Calculations on YSc3C2 (space group R-3m) with r2SCAN yield a theoretical density of 3.589 g/cm³, an average nearest-neighbor distance of 2.317 Å, a lattice parameter a of 6.814 Å, a unit-cell edge length c of 17.11 Å, a mean separation ⟨d⟩ between yttrium and its 3 closest neighbors of 2.452 Å and a mean separation ⟨d⟩ between scandium and its 3 closest neighbors of 2.298 Å.
With r2SCAN, we obtain for BeZn4S3Se2 (space group R3m) a theoretical density of 4.403 g/cm³, an average nearest-neighbor distance of 2.298 Å, a lattice parameter a of 3.818 Å, a unit-cell edge length c of 47.02 Å and an average nearest-neighbor distance at the 4-coordinate Be site of 2.236 Å.
With r2SCAN+rVV10, we obtain for monoclinic Ga4Si3GeTe4 (space group Cm, monoclinic) a theoretical density of 4.876 g/cm³, an average nearest-neighbor distance of 2.478 Å, a lattice parameter a of 23.38 Å, a unit-cell edge length b of 4.002 Å, a unit-cell edge length c of 6.921 Å and a ∠(a, c) of the conventional cell of 95.66 °.
Calculations on cubic TiMn2Ga (space group Fm-3m, cubic) ((001) in-plane biaxial strain of -2.4%) with r2SCAN (remark: doubtful) yield a theoretical density of 6.763 g/cm³, an average nearest-neighbor distance of 2.629 Å, a minimum first-shell distance around Ga of 2.629 Å, a distance from Ga to its farthest first-shell neighbor of 2.629 Å and an out-of-plane strain ε⊥ for the (001) orientation of 2.919 %.
With r2SCAN+D3(BJ), we obtain for SiGeS4 (space group I41/a) a theoretical density of 2.948 g/cm³, an average nearest-neighbor distance of 2.158 Å, a lattice parameter a of 4.828 Å, a unit-cell edge length c of 22.13 Å, a mean separation ⟨d⟩ between germanium and its 4 closest neighbors of 2.239 Å and a mean separation ⟨d⟩ between silicon and its 4 closest neighbors of 2.142 Å.
With r2SCAN, we obtain for triclinic ordered TaAs0.5P1.5 (space group P1, triclinic) a theoretical density of 8.887 g/cm³, an average nearest-neighbor distance of 2.497 Å, a mean separation ⟨d⟩ between arsenic and its 5 closest neighbors of 2.611 Å and a mean separation ⟨d⟩ between phosphorus and its 5 closest neighbors of 2.604 Å.
Calculations on tetragonal ordered Hf0.5Zr0.5Zn (space group P4mm, tetragonal) with r2SCAN yield a theoretical density of 9.071 g/cm³, an average nearest-neighbor distance of 2.781 Å, a lattice parameter a of 3.099 Å, a unit-cell edge length c of 7.634 Å and an average nearest-neighbor distance at the 14-coordinate Zn site of 3.020 Å.
With r2SCAN, we obtain for monoclinic Hf2Ta3VC4 (space group C2, monoclinic) a theoretical density of 12.45 g/cm³, an average nearest-neighbor distance of 2.144 Å, a lattice parameter a of 5.321 Å, a unit-cell edge length b of 9.816 Å, a unit-cell edge length c of 5.321 Å and a ∠(a, c) of the conventional cell of 106.6 °.
Calculations on K2I2BrCl (space group P1) with PBEsol yield a theoretical density of 3.232 g/cm³, an average nearest-neighbor distance of 3.000 Å and a mean separation ⟨d⟩ between potassium and its 5 closest neighbors of 3.219 Å.
Calculations on monoclinic Al5N2Sb2P (space group Cm, monoclinic) with r2SCAN yield a theoretical density of 4.013 g/cm³, an average nearest-neighbor distance of 2.119 Å, a lattice parameter a of 19.46 Å, a unit-cell edge length b of 3.592 Å, a unit-cell edge length c of 5.385 Å and a ∠(a, c) of the conventional cell of 105.9 °.
Calculations on tetragonal KMgAs (space group P4/nmm, tetragonal) with r2SCAN yield a theoretical density of 2.865 g/cm³, an average nearest-neighbor distance of 2.962 Å, a lattice parameter a of 4.546 Å, a unit-cell edge length c of 7.760 Å and a mean separation ⟨d⟩ between arsenic and its 4 closest neighbors of 2.709 Å. In the lab, KMgAs (P4/nmm) shows a = 4.546, c = 7.716 Å.
With r2SCAN, we obtain for PbCdSTe (space group R3m) a theoretical density of 6.057 g/cm³, an average nearest-neighbor distance of 2.712 Å, a lattice parameter a of 4.860 Å, a unit-cell edge length c of 19.27 Å and an average nearest-neighbor distance at the 4-coordinate Pb site of 2.870 Å.
With r2SCAN, we obtain for monoclinic Ra3SrCa2Se3Te3 (space group Cm, monoclinic) a theoretical density of 5.479 g/cm³, an average nearest-neighbor distance of 3.219 Å, a lattice parameter a of 8.135 Å, a unit-cell edge length b of 14.09 Å, a unit-cell edge length c of 8.212 Å and a ∠(a, c) of the conventional cell of 109.3 °.
Calculations on cubic ZrPtSi (space group F-43m, cubic) with r2SCAN yield a theoretical density of 9.169 g/cm³, an average nearest-neighbor distance of 2.644 Å, a lattice parameter a of 6.107 Å and an average nearest-neighbor distance at the 4-coordinate Si site of 2.644 Å.
With r2SCAN, we obtain for triclinic Cu2TlAlSe2S2 (space group P1, triclinic) a theoretical density of 5.515 g/cm³, an average nearest-neighbor distance of 2.355 Å, a lattice parameter a of 5.588 Å, a unit-cell edge length b of 5.596 Å, a unit-cell edge length c of 6.822 Å and a mean separation ⟨d⟩ between selenium and its 4 closest neighbors of 2.495 Å.
With HSE06, we obtain for monoclinic LiCuGa2SeS3 (space group Cm, monoclinic) a theoretical density of 3.991 g/cm³, an average nearest-neighbor distance of 2.328 Å, a lattice parameter a of 7.484 Å, a unit-cell edge length b of 7.576 Å, a unit-cell edge length c of 6.749 Å and a ∠(a, c) of the conventional cell of 123.1 °.